| formula | symmetry | system | method | remark | largest spin moment on one atom [μB] | lab value |
|---|---|---|---|---|---|---|
| Ni2PtFeSi5 | Imm2 | - | N12 | doubtful | 0.169 | - |
| Co3MoB2 | P6/mmm | on the lattice of NbCo3B2 | vdW-DF2 | - | 0.000 | - |
| orthorhombic perovskite NGO | - | +3% biaxial strain in the (001) plane, other dimensions held | PBEsol | - | 2.841 | NdGaO3 (Pnma): ordered moment = 1.1 μB (for Nd, roughly, below about 1 K, by neutron diffraction, on a powder) |
| FeRbCl3 | Pm-3m | +0.75% uniaxial strain along [001] | LDA+U | - | 3.592 | unstrained FeRbCl3 (P63/mmc): ordered moment = 2 μB (for Fe, 1.6 K, neutron powder diffraction) |